Simulation summary

Q: What does PBE+D3 give for SrPb (Cmcm) (-1% uniaxial strain along [100])?
A: The theoretical bandgap energy is 0.00 eV.

Task: estimate the r²SCAN result for P2V2O7 (P2_1/c).
Answer: net spin moment 0.00 μ_B/atom

Task: estimate the PET-MAD-S 1.6 (machine-learned potential) result for LuReNiAl (F-43m) (+2.4% biaxial strain in the (001) plane).
Answer: strain energy 10.72 meV/atom and mean in-plane stress σ_∥ (positive = tensile) 4.557 GPa

Task: estimate the revPBE result for GaAl2 (I4/mmm).
Answer: V/N 17.3 Å^3/atom

Q: What does GGA-PBEsol give for NaSn3 intermetallic (Pm-3m) (-1.2% strain applied along the [001] axis)?
A: The DOS within ~0.2 eV of E_F is 0.430 states/eV per atom, the strain energy is 0.675 meV/atom and the σ (uniaxial, tension positive) is -0.526 GPa.

Task: estimate the GFN1-xTB (tight binding) result for 6H-carborundum (P6_3mc) (initial symmetry P63mc, configuration 2).
Answer: total energy with respect to the P63mc structure (form 1) -7.04 meV/atom

Q: What does PET-OMat-S (machine-learned potential) give for InGaNAs (P3m1)?
A: The second-order elastic constant C44 is 22.38 GPa.

Experiment gives GaP0.5As0.5 (alloy, F-43m) a band gap of 2.05 eV.
Q: What does WC give for CuPt-ordered Ga2PAs?
A: The theoretical bandgap energy is 0.91 eV.

Q: What does GGA-PBE give for CsTlBrF2 (Imm2) (-1% strain applied along the [001] axis)?
A: The cell length a is 7.975 Å, the b lattice parameter is 9.774 Å, the cell length c is 7.519 Å, the density is 5.159 g/cc, the mean nearest-neighbor separation is 2.559 Å and the minimum first-shell coordination distance d_min of F is 2.222 Å.

Task: estimate the GGA-PBE result for Cs3Sb (Fm-3m) (at 2 GPa).
Answer: directional harmonic mean hole mass ⟨1/m_h*⟩⁻¹ 0.529 mₑ

Q: What does GGA-PBEsol give for ScAl intermetallic (Fd-3m)?
A: The V/N is 19.0 Å^3/atom.

Q: What does GGA-PBE give for Co2Cu intermetallic (P4/mmm)?
A: The density is 7.316 g/cc, the mean nearest-neighbor separation is 2.381 Å, the cell length a is 4.037 Å, the cell length c is 2.527 Å and the average distance from the Co site to its 4 nearest neighbors is 2.381 Å.

Q: What does EAM (force field) give for FeCo3Ni intermetallic (Cm) (remark: without LO-TO splitting)?
A: The maximum zone-center phonon frequency (no LO-TO splitting) is 294 cm-1.

Experiment gives WMoSe4 (alloy, P63/mmc) a smallest direct gap of 1.6 eV (80 K, reflectance).
Q: What does HSE03 give for tungsten molybdenum selenide (WMoSe4) (P-6m2)?
A: The theoretical E_g^dir is 1.652 eV.

Q: What does SevenNet-0 (machine-learned potential) give for HfTiGe2Si2 (C2) (+1.6% uniaxial strain along [001])?
A: The strain energy is 2.127 meV/atom and the σ (uniaxial, tension positive) is 2.647 GPa.

Q: What does r²SCAN give for WMoS2Se2 (Pm) (ε_biax = -3% in the (001) plane)?
A: The directional harmonic mean hole mass ⟨1/m_h*⟩⁻¹ is 0.965 mₑ.